Benchmark for MgCl2·2H2O (C2/m)

Formation energy
- expt.: -1280 kJ/mol for MgH4(ClO)2, or -1.474 eV/atom (formation enthalpy, 298.15 K, solution calorimetry)
- expt.: -305.86 kcal/mol for MgCl2(H2O)2, or -1.4737 eV/atom (formation enthalpy, 298 K)
- expt.: -1279.1 kJ/mol for MgCl2(H2O)2, or -1.473 eV/atom (formation enthalpy, 298 K)
- calculated, PBEsol: -1.422 eV/atom
- calculated, rev-vdW-DF2: -1.421 eV/atom
- calculated, r²SCAN+D3(BJ): -1.504 eV/atom
- calculated, r2SCAN: -1.47 eV/atom
- calculated, r²SCAN+D3: -1.504 eV/atom
- calculated, r²SCAN+rVV10: -1.512 eV/atom

Volume
- expt.: 12.65 Å³/atom (298 K, diffraction)
- calculated, PBE: 13.56 Å³/atom
- calculated, rSCAN: 12.51 Å³/atom
- calculated, PBEsol: 12.39 Å³/atom
- calculated, AM05: 13.43 Å³/atom
- calculated, rev-vdW-DF2: 12.53 Å³/atom
- calculated, r²SCAN+D3(BJ): 12.19 Å³/atom
- calculated, r2SCAN: 12.6 Å³/atom
- calculated, OFR2: 12.03 Å³/atom
- calculated, r²SCAN+D3: 12.19 Å³/atom
- calculated, r²SCAN+rVV10: 12.15 Å³/atom